crystal, symmetry, case, theory, result, measured
Al3PAs2, I-4m2, "(100) surface, 5.9 Å film", DFT-LDA, γ_surf 1.0 J/m2, -
HfTa2C3, "I4/mmm, no. 139", -, DFT (PBE), average DOS within approximately ±0.4 eV of the Fermi level 0.288 states/eV per atom, -
ordered AlP0.5Sb0.5, "Cm, no. 8", -, DFT (PBE), calculated density 3.419 g/cm^3; average distance from each atom to its closest neighbor 2.464 angstrom; unit-cell parameter a 13.69 angstrom; lattice constant b 4.143 angstrom; c 7.189 angstrom; lattice angle β of the conventional cell 100.1 degrees, -
BaCuF4, "Cmc2_1, no. 36", "neutral F vacancy (site 3 of 4), 24-atom cell, from the pure elements", SevenNet-0 (machine-learned potential), E_f 2.5 eV, -
(11-20) Ge2SiC surface, "P3m1, no. 156", 3.5 Å film, r2SCAN meta-GGA, theoretical band gap E_g 0.6 eV, -
ordered Mg0.5Cd0.5Se, "Pmn2_1, no. 31", -, HSE06@PBE, theoretical band gap E_g 2.3 eV, -
HfGeO4, "Ima2, no. 46", -, DFT (PBE), effective mass of electrons 0.78 m0, -
(110) zinc blende GaAs surface, "F-43m, no. 216", 8.0 Å film, PBE+D3(BJ), IP 4.9 eV, ionisation energy = 5.47 eV ((110) face)